First-principles data

We ran r²SCAN on the (150) surface of AlZn₂Ti₂ in Cmmm and found that its surface formation energy is 1.7 J m⁻². When Li2MnI6 in R-3 is calculated with r2SCAN+rVV10, the compression modulus is 16 GPa. We ran r2SCAN+U on Co₅Ba₅O₁₄ in C2 and found that its formation enthalpy is -2.0 eV/atom. We ran r²SCAN on the (112̄0) surface of TaSr₃LiO₆ in R3̄c and found that its surface formation energy is 1.1 J m⁻². We ran r2SCAN+D4 on La₃N₂ in P3̄m1 and found that its sliding barrier ΔE_slide is 1.40 meV/Å^2 and its sliding barrier ΔE_slide (larger value if there are two inequivalent gaps) is 1.40 meV/Å^2. We ran r²SCAN on Zr3Ru4In in Im-3m and found that its volume is 17 Å^3/atom. We ran PBE0 on Al2MoO6 in P42/mnm and found that its theoretical minimum vertical gap between the valence and conduction bands is 3.11 eV, its ρ_calc is 4.77 g/cm³ and its energy relative to competing phases is 106 meV per atom. We ran DD-r2SCANH with spin-orbit coupling on GaY₃S₆ in Cmc2₁ and found that its theoretical band gap is 3.5 eV. In the lab, it shows a band gap of 2.88 eV (powder, optical absorption edge). We ran r2SCAN+U on Cr₂LaKO₈ in P2₁/c and found that its theoretical minimum vertical gap between the valence and conduction bands is 2.94 eV and its theoretical E_g (with SOC) is 2.93 eV. When the (001) surface of Ni₂NdGe₂ in I4/mmm (sites: 1) is calculated with RPA, on RPBE's structures, the RPA adsorption energy of S is -2.62 eV. We ran r2SCAN+rVV10 on Mn₂ErGe₂ in I4/mmm and found that its ρ_calc is 7.99 g/cm³, its energy relative to competing phases is -37 meV per atom and its total DOS at the Fermi energy is 0.51 per eV per atom. When the (211) surface of Al₈Cu₄Th in I4/mmm is calculated with r²SCAN, the surface formation energy is 1.3 J m⁻².